{"formula": "Ba3PbSe4", "sg": "Pm-3m", "xc": "PBE", "bulk modulus B [GPa]": 38}
{"formula": "Ti₂NbCN₂", "sg": "I4/mmm", "xc": "PBEsol", "ρ_calc [g/cm^3]": 6.371, "mean NN distance [Å]": 2.112, "a [Å]": 3.046, "unit-cell parameter c [Å]": 12.85, "average distance from the Nb site to its 6 nearest neighbors [Å]": 2.166}
{"formula": "rock-salt zirconium mononitride", "sg": "Fm-3m", "experiment": "ZrN (Fm-3m): plasma energy 8.07 eV (at room temperature, by spectroscopic ellipsometry, on an epitaxial film)", "xc": "optB88-vdW", "average DOS within approximately ±0.2 eV of the Fermi level [states/eV per atom]": 0.342, "Fermi-surface average of v_F [10⁵ m/s]": 9.978, "ħω_p (directional average) [eV]": 8.658, "⟨ρλ⟩ (orientational average) [10⁻¹⁶ Ω m²]": 6.716}
{"formula": "potassium tetrabromopalladate", "sg": "P4/mmm", "case": "+1% uniaxial strain parallel to [001]", "xc": "WC", "ΔE vs. the undeformed cell [meV atom⁻¹]": 0.150, "applied uniaxial stress (σ > 0 for tension) [GPa]": 0.164}